Simulation summary

1. Sc2GeSb2Te7 (P-3m1), neutral Sb-on-Sc antisite, 36-atom cell: MN12-SX calculated widest gap near the Fermi level 0.641 eV, calculated gap between filled and empty levels 0.641 eV
2. hexagonal zinc telluride (P63mc): LDA calculated widest gap near the Fermi level 1.068 eV, calculated gap between filled and empty levels 1.068 eV [observed: ZnTe (P63mc): band gap 2.3 eV (nanostructure, micro-photoluminescence of single nanowires at room temperature)]
3. delafossite LaCuO2 (R-3m), La-site Er, 1 in 13: HSE (remark: doubtful: the step to a band edge, which was taken from another method's bands, may not hold here) calculated widest gap near the Fermi level 4.256 eV, calculated gap between filled and empty levels 4.256 eV
4. orthorhombic tin telluride (SnTe) (Pnma), Te-site Se, 25% Se: HSE calculated widest gap near the Fermi level 0.785 eV, calculated gap between filled and empty levels 0.785 eV [observed: undoped SnTe (rock-salt, Fm-3m): band gap 0.3 eV (0 K, direct)]
5. trigonal Cd2Hg3ZnS6 (P3m1), neutral Cd on the Zn site, 48-atom cell: DD-r²SCANH calculated widest gap near the Fermi level 1.326 eV, calculated gap between filled and empty levels 1.326 eV
6. monoclinic ordered AgInSe1.5Te0.5 (C2), Te-site As, 1 in 4: HSE calculated widest gap near the Fermi level 0.720 eV, calculated gap between filled and empty levels 0.000 eV
7. thortveitite-type In2Ge2O7 (C2/m), Ag substituting for In, 1 in 6: rVV10 calculated widest gap near the Fermi level 0.990 eV, calculated gap between filled and empty levels 0.484 eV [observed: undoped In2Ge2O7 (C2/m): band gap 4.43 eV]
8. InAl5As6 (P1): HSE calculated widest gap near the Fermi level 2.106 eV, calculated gap between filled and empty levels 2.106 eV
9. monoclinic ordered YIn0.5Al0.5N2 (Pm), neutral O interstitial, 32-atom cell: HSE calculated widest gap near the Fermi level 2.243 eV, calculated gap between filled and empty levels 2.243 eV
10. post-titanite CaGe2O5: RS-DDH calculated widest gap near the Fermi level 5.870 eV, calculated gap between filled and empty levels 5.870 eV
11. rhombohedral RbZn4P3 (R-3m): DD-r²SCANH calculated widest gap near the Fermi level 1.268 eV, calculated gap between filled and empty levels 1.268 eV
12. monoclinic lanthanum dititanate (La2Ti2O7) (C2/m), neutral Ti vacancy, 33-atom cell: GW (G0W0 from PBEsol) calculated widest gap near the Fermi level 3.884 eV, calculated gap between filled and empty levels 3.884 eV [observed: undoped La2Ti2O7 (P21): optical gap 4.0 eV]
13. Cu2ZnGeTe4 (I-4), Zr substituting for Zn, 1 in 4: PBEsol0 (remark: doubtful: the moment doesn't fit the electron count, so bands are partly filled on this k-mesh) calculated widest gap near the Fermi level 0.594 eV, calculated gap between filled and empty levels 0.000 eV, net spin moment of the cell 0.750 μB, largest spin moment on one atom 0.436 μB
14. cubic CuGaCr4S8 (F-43m), neutral native Cu interstitial, 28-atom cell: HSE (remark: not the ground state; doubtful: the moment doesn't fit the electron count, so bands are partly filled on this k-mesh) calculated widest gap near the Fermi level 0.604 eV, calculated gap between filled and empty levels 0.000 eV, net spin moment of the cell 24.25 μB, largest spin moment on one atom 3.174 μB
15. cubic rubidium hexafluorotitanate, neutral O interstitial, 36-atom cell: HSE calculated widest gap near the Fermi level 5.316 eV, calculated gap between filled and empty levels 5.316 eV
16. monoclinic PbCd3Se2Te2 (Pm): B3PW91 calculated widest gap near the Fermi level 2.051 eV, calculated gap between filled and empty levels 2.051 eV
17. rhombohedral Ca3RuO6 (R-3): HISS calculated widest gap near the Fermi level 1.065 eV, calculated gap between filled and empty levels 0.052 eV, largest spin moment on one atom 1.803 μB
18. hexagonal KCuTe (P63/mmc), Cu-site Cd, 1 in 8: DD-RSH-CAM calculated widest gap near the Fermi level 1.196 eV, calculated gap between filled and empty levels 0.000 eV
19. In3Ga2As3Sb2 (I-4m2), neutral In vacancy (next to 4 As), 30-atom cell: HSE calculated widest gap near the Fermi level 0.248 eV, calculated gap between filled and empty levels 0.000 eV
20. Sr3Cr2O8 (C2): HSE (remark: doubtful) calculated widest gap near the Fermi level 2.286 eV
21. InAlAsSb (P3m1): HSE calculated widest gap near the Fermi level 0.616 eV, calculated gap between filled and empty levels 0.616 eV
22. rhombohedral HfGe4SiN8 (R3m), neutral Ge vacancy (4-fold site), 28-atom cell: GGA-PBEsol (remark: doubtful: the run may have ended in a false, metastable or unconverged electronic or spin state) calculated widest gap near the Fermi level 1.377 eV
23. monoclinic ordered W0.5Mo0.5S1.25Se0.75 (Cm): DD-RSH-CAM calculated widest gap near the Fermi level 1.385 eV, calculated gap between filled and empty levels 1.385 eV
24. La2YScO6 (R3), Ti substituting for La (site 2 of 2), 1 in 6: HSE (remark: doubtful: the cell isn't fully relaxed) calculated widest gap near the Fermi level 2.949 eV, calculated gap between filled and empty levels 2.949 eV, net spin moment of the cell 1 μB, largest spin moment on one atom 0.837 μB
25. palmierite-type barium orthovanadate: mBJ calculated widest gap near the Fermi level 4.646 eV, calculated gap between filled and empty levels 4.646 eV [observed: band gap 3.8 eV (powder, diffuse reflectance)]
26. KIO3 (R3), neutral K vacancy (12-fold site), 40-atom cell: MGGAC calculated widest gap near the Fermi level 3.639 eV, calculated gap between filled and empty levels 0.000 eV [observed: undoped KIO3 (P1): optical gap 4.02 eV (single crystal, 298 K, optical absorption edge)]
27. tetragonal CZTS (Cu2ZnSnS4) (I-42m): HSE calculated widest gap near the Fermi level 1.212 eV, calculated gap between filled and empty levels 1.212 eV
28. monoclinic SrYAgSe3 (C2/m): HSE calculated widest gap near the Fermi level 1.600 eV, calculated gap between filled and empty levels 1.600 eV
29. trigonal GaBAs2 (P3m1), neutral As vacancy (next to 1 B and 3 Ga), 36-atom cell: HISS calculated widest gap near the Fermi level 0.348 eV, calculated gap between filled and empty levels 0.348 eV, largest spin moment on one atom 0.419 μB
30. ilmenite-type zinc metastannate (R-3): DD-RSH-CAM calculated widest gap near the Fermi level 4.791 eV, calculated gap between filled and empty levels 4.791 eV [observed: band gap 3.7 eV (powder, optical absorption)]
31. chalcopyrite zinc silicon phosphide (I-42d): HISS calculated widest gap near the Fermi level 2.294 eV, calculated gap between filled and empty levels 2.294 eV [observed: band gap 2.1 eV (chalcopyrite)]
32. monoclinic ordered In0.5Al0.5P (Pm), P-site Se (site 1 of 6), 1 in 12: GGA-PBEsol calculated widest gap near the Fermi level 1.187 eV, calculated gap between filled and empty levels 0.000 eV [observed: In0.5Al0.5P (zincblende random alloy, F-43m): smallest direct gap 2.6 eV (film, low-temperature optical absorption)]